DFT results

r2SCAN run on cubic Ni3SnN (Pm-3m), +1.5% biaxial strain parallel to (111) finished: density of states N(E) averaged over approximately EF ± 0.2 eV = 0.641 states/eV per atom, strain energy Es = 2.729 meV/atom, direction-averaged in-plane stress σip (positive for tension) = 2.621 GPa
PBEsol run on Mo (Im-3m), -3% uniaxial strain along [001] finished: density of states N(E) averaged over approximately EF ± 0.2 eV = 0.637 states/eV per atom, ⟨vF⟩ = 7.994 10⁵ m/s, isotropically averaged Drude plasma energy = 8.975 eV, in-plane Drude plasma frequency = 8.915 eV, ħω_p,c = 9.095 eV, direction-averaged ρλ = 5.700 10⁻¹⁶ Ω m²; vs experimental value: Mo (Im-3m): product of resistivity and mean free path = 7.7 10⁻¹⁶ Ω m² (film, 295 K, by Fuchs' model, Fuchs-Sondheimer fit of resistivity against thickness); unstrained Mo (Im-3m): plasma energy = 7.5 eV, plasma energy = 5.78 eV (from infrared Drude fit, optical)
HSE06 run on monoclinic TaNb3 (P2/m) finished: density of states N(E) averaged over approximately EF ± 0.2 eV = 1.209 states/eV per atom, ⟨vF⟩ = 4.522 10⁵ m/s
HISS+SOC run on tetragonal CaAl3Au4 (P4/mmm) finished: density of states N(E) averaged over approximately EF ± 0.2 eV = 0.256 states/eV per atom
PBEsol run on La3SeS2 (P-3m1), on the lattice of Y3SeS2 finished: density of states N(E) averaged over approximately EF ± 0.2 eV = 0.469 states/eV per atom, isotropically averaged Drude plasma energy = 5.726 eV, in-plane Drude plasma frequency = 5.715 eV, ħω_p,c = 5.749 eV, direction-averaged ρλ = 11.74 10⁻¹⁶ Ω m², basal-plane resistivity scaling figure of merit (ρ0λ) = 11.63 10⁻¹⁶ Ω m²
PBEsol run on tetragonal ScMn2Si2 (I4/mmm), using the DyMn2Si2 cell parameters finished: density of states N(E) averaged over approximately EF ± 0.2 eV = 0.594 states/eV per atom, degree of spin polarisation around EF = -15.20 %, largest on-site spin moment = 1.778 μB
r2SCAN+SOC run on orthorhombic Zr3Mo (Immm) finished: density of states N(E) averaged over approximately EF ± 0.2 eV = 0.968 states/eV per atom, ⟨vF⟩ = 3.779 10⁵ m/s
HSE06 run on Nb6Cu3Ag (Amm2), -1.5% biaxial strain in the (010) plane finished: density of states N(E) averaged over approximately EF ± 0.2 eV = 0.438 states/eV per atom, strain energy Es = 7.213 meV/atom, direction-averaged in-plane stress σip (positive for tension) = -4.974 GPa